First-principles data

Calculations on a neutral oxygen interstitial (O_{i}) in M'-YTaO4 (P2/c, monoclinic) (calculated in a cell of 24 atoms) with PBE yield a displacement d_max of the most displaced host atom of 0.933 angstrom.

With PBE, we obtain for neutral antisite antimony on the bismuth sublattice (SbBi) in a sheet of BiSbSeTe2 (calculated in a cell of 35 atoms) a calculated largest E_g near the Fermi energy of 0.670 eV and a calculated energy of the lowest unoccupied state relative to the highest occupied state of 0.670 eV.

With HSE03, we obtain for the (111) surface of antifluorite Na2S (Fm-3m) (7.5 Å film) a calculated lowest direct band-gap energy E_dir of 3.074 eV.

Calculations on Ti2SiGeN4O2 (P1, triclinic) with PBEsol (remark: doubtful) yield an average nearest-neighbor distance around Ge (CN = 4) of 1.818 angstrom.

Calculations on a (110) slab of NbN (I4_1md, tetragonal) (slab thickness = 5.1 Å) with PW91 (remark: doubtful: it includes the strain energy of another functional's geometry) yield a surface energy of 2.72 J m⁻².

With r2SCAN, we obtain for a (001) thin film of CoPt (~9 Å slab cut parallel to the {311} planes of the cubic parent structure) a net magnetic moment μ of 1.25 μ_B/atom.

Calculations on RuNiSi2 (Pmn2_1, orthorhombic) with PBE yield a unit-cell parameter a of 3.048 angstrom, a unit-cell edge length b of 5.463 angstrom, a lattice parameter c of 6.247 angstrom, a density ρ of 6.894 g/cm³, a mean distance to the closest neighbouring atom of 2.353 angstrom and a minimum distance between any two atoms of 2.349 angstrom.

Calculations on a neutral S vacancy (next to 3 Re) in MoRe3S4Te4 (R3m) (24-atom cell) with PBEsol yield an average nearest-neighbor outward relaxation at the defect site of -0.029 angstrom and a displacement d_max of the most displaced host atom of 0.041 angstrom.

Calculations on a (001) slab of FeNi2 (I4/mmm, tetragonal) (slab thickness = 10.6 Å) with MEAM (force field) yield a surface energy of 2.09 J m⁻².

With PBE, we obtain for a 2D sheet of ordered GaSe0.5S0.5 (P6_3mc, hexagonal) (N = 3 layers) (remark: doubtful) an E_vac − E_CBM of 4.50 eV.

With MACE-MPA-0+D3(BJ) (machine-learned potential), we obtain for AlInGa4N6 (Cm, monoclinic) a ΔE_f of -0.68 eV/atom.

Calculations on Ni substituting for Pd (site 1 of 3) in Ti5Pd3Si8 (Pm) (1 in 6) with PBEsol yield a unit-cell parameter a of 6.299 angstrom, a unit-cell edge length b of 3.723 angstrom, a lattice parameter c of 9.780 angstrom, an average of the 7 shortest interatomic distances from the doping site of 2.491 angstrom and a ΔV_atom/V_atom of -0.951 %.

With PBEsol, we obtain for a (010) slab of ordered GaAs0.5P0.5 (Cm, monoclinic) (slab thickness = 11.7 Å) a calculated lowest direct band-gap energy E_dir of 1.545 eV. Experimentally, GaAs0.5P0.5 (alloy, F-43m) has a smallest direct gap of 2.04 eV (polycrystal, 1e+17 carriers per cm³, 300 K, electroreflectance).

With PBEsol, we obtain for ordered AlP0.75As0.25 (R3m, rhombohedral) a unit-cell parameter a of 3.918 angstrom, a lattice parameter c of 38.09 angstrom, a density ρ of 2.713 g/cm³, a mean distance to the closest neighbouring atom of 2.377 angstrom and an average nearest-neighbor distance around As (CN = 4) of 2.430 angstrom.

Calculations on the (11-20) surface of Be3CdS3Se (R3m) (9.0 Å film) with PET-OMat-S (machine-learned potential) yield a surface energy of 0.11 J m⁻².

Calculations on a (11-20) slab of Y2Ni2BiSb (R3m, rhombohedral) (slab thickness = 8.9 Å) with PBEsol (remark: doubtful: the gap is so narrow that the bands may be crossed or inverted) yield a calculated lowest direct band-gap energy E_dir of 0.093 eV.

Calculations on platinum-site gallium (GaPt) in C15 SrPt2 (1-in-16 replacement) with PBE yield a unit-cell parameter a of 7.885 angstrom, an average of the 6 shortest interatomic distances from the doping site of 2.698 angstrom and a ΔV_atom/V_atom of 0.175 %.

Calculations on MgLaAuAl (F-43m, cubic) with PBE yield a unit-cell parameter a of 7.194 angstrom, a density ρ of 6.907 g/cm³, a mean distance to the closest neighbouring atom of 3.115 angstrom and a minimum distance between any two atoms of 3.115 angstrom.

Calculations on a neutral O vacancy in Zr3O (P6322) (24-atom cell) with PBE yield an electronic DOS in a window of about ±0.4 eV centered on the Fermi energy of 0.756 states/eV per atom.

With PBE, we obtain for TaMoS2Te2 (P-6m2) an electronic DOS in a window of about ±0.4 eV centered on the Fermi energy of 0.529 states/eV per atom.

With PBEsol, we obtain for ordered In0.2Ga0.8 (P4/nbm, tetragonal) a ΔE_f of 0.04 eV/atom.

Calculations on a (001) slab of trirutile MgTa2O6 (slab thickness = 18.4 Å) with PBE0@PBE yield a calculated lowest direct band-gap energy E_dir of 5.405 eV. When bulk MgTa2O6 (P42/mnm) is measured, the band gap is 4.28 eV (absorption edge in optical transmission).

Calculations on a (110) slab of SnIrO4 (I4_1md, tetragonal) (slab thickness = 9.3 Å) with PBE (remark: doubtful: the gap is so narrow that the bands may be crossed or inverted) yield a calculated energy gap of 0.10 eV.

Calculations on a (11-20) slab of Ag (R-3m, rhombohedral) (slab thickness = 7.1 Å) with r2SCAN yield a surface energy of 1.05 J m⁻². In experiments on Ag (Fm-3m), the mean surface energy is 1.14 J/m² (crystal-vapour).

With MACE-MPA-0+D3(BJ) (machine-learned potential), we obtain for InSb a mean atomic volume of 34.8 Å^3/atom. In the lab, InSb (F-43m) shows a volume of 33.98 Å³/atom (diffraction).

Calculations on TiTaAl6 (P4/mmm, tetragonal) (biaxially strained by +1% in the (001) plane) with PBE yield an electronic DOS in a window of about ±0.4 eV centered on the Fermi energy of 0.325 states/eV per atom.

Calculations on F substituting for O (6-fold site) in hexagonal La2O3 (P-3m1) (under +1.5% of biaxial strain in the (0001) plane, 1 in 18) with PBE+D3 (remark: doubtful: it includes the strain energy of another functional's geometry) yield a substitution energy E_sub of 0.60 eV.

Calculations on ordered Zr2In0.5Ga0.5 (P-6m2, hexagonal) with LDA yield a mean atomic volume of 20.0 Å^3/atom.

With SevenNet-0 (machine-learned potential), we obtain for ordered Mg0.5Zn0.5O (P4/mmm, tetragonal) an enthalpy of mixing ΔH_mix from the Fm-3m end members MgO and ZnO of -11.21 meV per atom.

Calculations on Nb substituting for Hf (6-fold site) in Hf2Zr2N3 (R3m) (1 in 8) with PBE yield an electronic DOS in a window of about ±0.4 eV centered on the Fermi energy of 0.474 states/eV per atom.

With WC, we obtain for a neutral nitrogen monovacancy (VN) (next to 3 Al and 1 In) in ordered In0.5Al0.5N (P3m1, trigonal) (36-atom supercell, elemental reference states) (remark: doubtful: it includes the strain energy of another functional's geometry) a formation energy E_f of 4.34 eV.

With LDA, we obtain for a (001) slab of FeB-type HfSi (Pnma, orthorhombic) (slab thickness = 10.3 Å) a vacuum work function of 4.27 eV.